{"compound": "Y2CdSeS3", "space_group": "R-3m", "system": "gap: HSE06, wavelength: 589, thickness: 500", "method": "r2SCAN+D4 with independent particles and HSE06's gap, at 589 nm", "real part of the complex refractive index at 589 nm": 2.55, "Δn at 589 nm": 0.076}
{"compound": "Li₄Ca₃V₂N₆", "space_group": "C2/m, #12", "system": "gap: HSE06, wavelength: 589, thickness: 500", "method": "r2SCAN+rVV10 with independent particles and HSE06's gap, at 589 nm", "real part of the complex refractive index at 589 nm": 2.72, "Δn at 589 nm": 0.419}
{"compound": "ZnBe₄O₅", "space_group": "P2₁, #4", "system": "gap: HSE06, wavelength: 589, thickness: 500", "method": "r2SCAN with independent particles and HSE06's gap, at 589 nm", "real part of the complex refractive index at 589 nm": 1.75, "Δn at 589 nm": 0.016}
{"compound": "KNaAg2(CO3)2", "space_group": "Cm", "system": "gap: HSE06, wavelength: 589, thickness: 500", "method": "r2SCAN with independent particles and HSE06's gap, at 589 nm", "real part of the complex refractive index at 589 nm": 1.88, "Δn at 589 nm": 0.324}
{"compound": "BiTeCl", "space_group": "P6₃mc, #186", "system": "gap: HSE06, wavelength: 589, thickness: 500", "method": "r2SCAN+D4 with independent particles and HSE06's gap, at 589 nm", "real part of the complex refractive index at 589 nm": 3.46, "Δn at 589 nm": 0.545}
{"compound": "CsLiSO₄", "space_group": "P6₃, #173", "system": "gap: HSE06, wavelength: 589, thickness: 500", "method": "r2SCAN with independent particles and HSE06's gap, at 589 nm", "real part of the complex refractive index at 589 nm": 1.56, "Δn at 589 nm": 0.003}
{"compound": "β-Li3PO4", "space_group": "Pmn21", "system": "gap: HSE06, wavelength: 589, thickness: 500", "experiment": "refractive index 1.557 (at 589 nm, middle principal value, optical mineralogy)", "method": "r2SCAN with independent particles and HSE06's gap, at 589 nm", "real part of the complex refractive index at 589 nm": 1.57, "Δn at 589 nm": 0.003}